DFT results

Calculations on Ti2CoGe (F-43m) with r2SCAN meta-GGA (remark: without LO-TO splitting) yield a top optical phonon of 292 cm⁻¹.
Calculations on gray elemental selenium (uniaxial ε_[1-100] = +1.5%, ε_⊥ = 0) with rVV10 (remark: doubtful: it relaxed to a cell whose proportions differ from the given one's by over 8%; without LO-TO splitting) yield a top optical phonon of 194 cm⁻¹. As measured, unstrained Se (chain-structured selenium, P3121) has a highest zone-centre phonon of 236 cm⁻¹ (powder, Raman spectroscopy).
With DFT (PBEsol), we obtain for B3As2Sb (P-4m2, no. 115) (with the lattice vectors of B3P2Sb) (remark: without LO-TO splitting) a top optical phonon of 779 cm⁻¹.
With r2SCAN meta-GGA, we obtain for MgCo (P4/mmm, no. 123) (remark: without LO-TO splitting) a top optical phonon of 311 cm⁻¹.
With PET-OMat-S (machine-learned potential), we obtain for C49 hafnium disilicide (ε_biax = +1.5% in the (010) plane) (remark: without LO-TO splitting) a top optical phonon of 399 cm⁻¹.
With r²SCAN+D3(BJ)-ATM, we obtain for InNbO4 (F-43m) (remark: without LO-TO splitting) a top optical phonon of 992 cm⁻¹. In experiments on InNbO4 (P2/c), the highest zone-centre phonon is 817 cm⁻¹ (powder, Raman spectroscopy).
Calculations on Li2ScBiTe4 (P2/m) with r2SCAN meta-GGA (remark: without LO-TO splitting) yield a top optical phonon of 232 cm⁻¹.
Calculations on Pb2Ge2SeSTe2 (Pm, no. 6) with r2SCAN meta-GGA (remark: doubtful: the cells may differ in a second way, such as a distortion that only some of them made, so their differences needn't come from the stated change; without LO-TO splitting) yield a top optical phonon of 243 cm⁻¹.
Calculations on Cd3Zn2Se2Te3 (Imm2, no. 44) (ε_biax = -2% in the (010) plane) with PET-OMat-S (machine-learned potential) (remark: without LO-TO splitting) yield a top optical phonon of 192 cm⁻¹.
Calculations on RuAl2 (Cmcm, no. 63) with r2SCAN meta-GGA (remark: without LO-TO splitting) yield a top optical phonon of 468 cm⁻¹.
Calculations on In3BN2SbP (Cm, no. 8) with r2SCAN meta-GGA (remark: without LO-TO splitting) yield a top optical phonon of 822 cm⁻¹.
Calculations on Ta2Ge (I4/mmm, no. 139) with SOGGA (remark: without LO-TO splitting) yield a top optical phonon of 200 cm⁻¹.